First-principles data

Formula, Space group, Case, Theory, Remark, Result, measured
NaAg4Sn2 intermetallic, "R-3m, No. 166", -, PBE+D3(BJ), -, mean density of states in a window of roughly ±0.2 eV centred on E_F 0.387 states/eV per atom, -
Cd2Ga2O5, P-3m1, at 2 GPa, LDA+SOC, -, computed band gap E_g 0.62 eV, -
TaNbBi2 intermetallic, "Imm2, No. 44", -, WC, -, cell volume per atom 22.5 Å³ per atom, -
HfZrAl6 intermetallic, "I4mm, No. 107", -, PBE, doubtful: it includes the strain energy of another functional's geometry, enthalpy of formation -0.44 eV atom⁻¹, -
In3GaSe4, Cmmm, -, PBEsol, -, cell volume per atom 23.5 Å³ per atom, -
Cs3LuH3Br3, R3m, at 1 GPa, PBE, -, direction-averaged hole mass m_h (harmonic mean) 1.701 m₀, -
ZrTiCu2 intermetallic, "Cm, No. 8", -, PBEsol, -, enthalpy of formation -0.07 eV atom⁻¹, -
Ga2AlB3As6, Amm2, -, PBE+D3(BJ), -, mean density of states in a window of roughly ±0.4 eV centred on E_F 0.072 states/eV per atom, -
KBiO2 (potassium bismuth oxide), "R-3m, No. 166", at 2.5 GPa, PBEsol, -, cell volume per atom 16.7 Å³ per atom, KBiO2 (C2/c) at ambient pressure: volume 18.92 Å³/atom (diffraction)
Sr2SnS4 (strontium tin sulfide), "Ama2, No. 40", -2% uniaxial strain along [100], PET-OMAD-S (machine-learned potential), -, cell volume per atom 26.0 Å³ per atom, unstrained Sr2SnS4 (Ama2): volume 26.61 Å³/atom (diffraction)
chalcopyrite copper gallium selenide, "I-42d, No. 122", +1.2% biaxial strain in the (001) plane, r²SCAN, -, strain energy E_s 1.598 meV per atom; direction-averaged in-plane stress σ_ip (positive for tension) 1.016 GPa, -
Au4O3S3, "C2, No. 5", +2% biaxial strain in the (001) plane, vdW-DF-C09, -, computed E_g (direct) 0.593 eV, -
PdNiSi2 (palladium nickel silicide), "Pmn2_1, No. 31", -, PBEsol, doubtful: it includes the strain energy of another functional's geometry, enthalpy of formation -0.54 eV atom⁻¹, -
wurtzite MgO, P63mc, -, PBE, -, computed E_g (direct) 3.421 eV, "MgO (magnesia, Fm-3m): band gap 7.8 eV"
AlGaP2 (aluminum gallium phosphide), "P-4m2, No. 115", -3% biaxial strain in the (001) plane, PBEsol, -, cell volume per atom 19.6 Å³ per atom, -
Pb2LuNbO6 (lead lutetium niobium oxide), "Fm-3m, No. 225", -, PBEsol, doubtful, direction-averaged hole mass m_h (harmonic mean) 1.058 m₀, -